According to HSE, HfBaLi2O4 (space group #121) (cell parameters taken from Li2BaTiO4) has a calculated lowest direct band-gap energy E_dir of 5.762 eV.
According to HSE, AlZnAsS (space group #160) has a calculated lowest direct band-gap energy E_dir of 2.290 eV.
At the revPBE0 level, cubic spinel Ga2ZnO4 (under 1.5 GPa) shows a calculated lowest direct band-gap energy E_dir of 5.376 eV.
At the HSE level, Ag2CdSnSe4 (space group I-42m) shows a calculated lowest direct band-gap energy E_dir of 0.775 eV.
At the DFT-LDA level, beta-PbO (space group Pbcm) (+0.5% biaxial strain in the (100) plane) shows a calculated lowest direct band-gap energy E_dir of 2.203 eV. As measured, unstrained PbO (P4/nmm) has a smallest direct gap of 2.84 eV (300 K, optical absorption).
At the DFT-LDA level, ZnHgMgS3 (space group #44) shows a calculated lowest direct band-gap energy E_dir of 1.057 eV.
At the HSE level, Ge4S2SeTe (space group #8) shows a calculated lowest direct band-gap energy E_dir of 0.709 eV.
According to HSE, ZnMg3O4 (space group #12) (+1.5% (100) biaxial strain) has a calculated lowest direct band-gap energy E_dir of 5.302 eV.
According to HSEsol, Sc5C3N (space group #186) (+1.5% shear, axes [0001] and [1-100]) has a calculated lowest direct band-gap energy E_dir of 0.575 eV.
At the HSE level, GaPdZrLi (space group #216) (cell parameters taken from LiZrPdAl) shows a calculated lowest direct band-gap energy E_dir of 1.594 eV.
At the HSE level, anhydrite (CaSO4) ([100] axis strained uniaxially by -1.6%) shows a calculated lowest direct band-gap energy E_dir of 8.655 eV.
At the HSE level, CSe2 (space group #20) shows a calculated lowest direct band-gap energy E_dir of 1.622 eV.
At the GGA-PBEsol level, wurtzite InSb (+3.6% shear, axes [1-100] and [0001]) (remark: doubtful: the gap is so narrow that the bands may be crossed or inverted) shows a calculated lowest direct band-gap energy E_dir of 0.047 eV. Experiment gives unstrained InSb (sphalerite, F-43m) a band gap of 0.17 eV (300 K, direct).
According to CAM-B3LYP, Cd4K2Cs2AsP3 (space group #8) has a calculated lowest direct band-gap energy E_dir of 3.075 eV.
At the MS-PBEl level, TaS2H (space group #160) shows a calculated lowest direct band-gap energy E_dir of 2.308 eV.
At the evGW0@PBEsol level, Ta2ScLaO8 (space group #5) shows a calculated lowest direct band-gap energy E_dir of 6.088 eV.
According to GGA-PBEsol, AgZn2GaTe4 (space group I-42m) has a calculated lowest direct band-gap energy E_dir of 0.727 eV.
According to mTASK, BaSrCaB2O6 (space group Cm) has a calculated lowest direct band-gap energy E_dir of 6.481 eV.
At the HSE level, CdZnSe2 (space group R3m) (+2% biaxial strain in the (0001) plane) shows a calculated lowest direct band-gap energy E_dir of 1.676 eV, an E_strain of 5.758 meV per atom and an average in-plane stress (σxx + σyy)/2 (tensile > 0) of 1.892 GPa. Experiment gives unstrained CdZnSe2 (alloy, F-43m) a band gap of 2.1 eV (experimental value quoted from Adachi's 2009 compilation).
At the rVV10 level, In2HfN2 (space group R-3m) shows a calculated lowest direct band-gap energy E_dir of 0.278 eV.
According to HSE06+D3, Sr2TeBr2 (space group #166) (+2.25% axial strain along [0001] at fixed cross-section) has a calculated lowest direct band-gap energy E_dir of 3.995 eV, an E_strain of 0.648 meV per atom and a σ_uniaxial (tensile > 0) of 0.294 GPa.
According to TPSS, AlAgMg2Se4 (space group #121) (+2.4% biaxial strain parallel to (001), zero out-of-plane strain) has a calculated lowest direct band-gap energy E_dir of 1.850 eV.
According to HSE, YO2 (space group #12) (cell parameters taken from LuO2) has a calculated lowest direct band-gap energy E_dir of 6.054 eV.
According to mBJ, Mg2RaSeS2 (space group #71) has a calculated lowest direct band-gap energy E_dir of 3.284 eV.